According to optB88-vdW, an ultrathin sheet of ZrSnN2Cl2 in C2/m, monoclinic (2-layer stack) has an energy of cleavage of 0.31 J/m2.
According to MACE-MPA-0 (machine-learned potential), Al2O3 in R-3 has a volume of 9.2 A^3/atom. Experimentally, Al2O3 (R-3c) has a volume of 8.50 Å³/atom (diffraction).
According to DFT (PBE), a (100) slab of TaMo (roughly 10 Å in thickness, outermost Ta sites occupied by Nb) has a N(E) within ~0.2 eV of E_F of 1.329 states/eV per atom.
According to rev-vdW-DF2, Sb_Te (site 2 of 5) in ordered WS0.75Te1.25 in Cm, monoclinic (20% Sb doping) has a lattice parameter a of 27.80 Å, a unit-cell edge length b of 3.393 Å, a unit cell dimension c of 5.855 Å, an avg. dopant–NN distance (3 neighbors) of 2.800 Å and a ΔV_atom/V_atom of -0.332 %.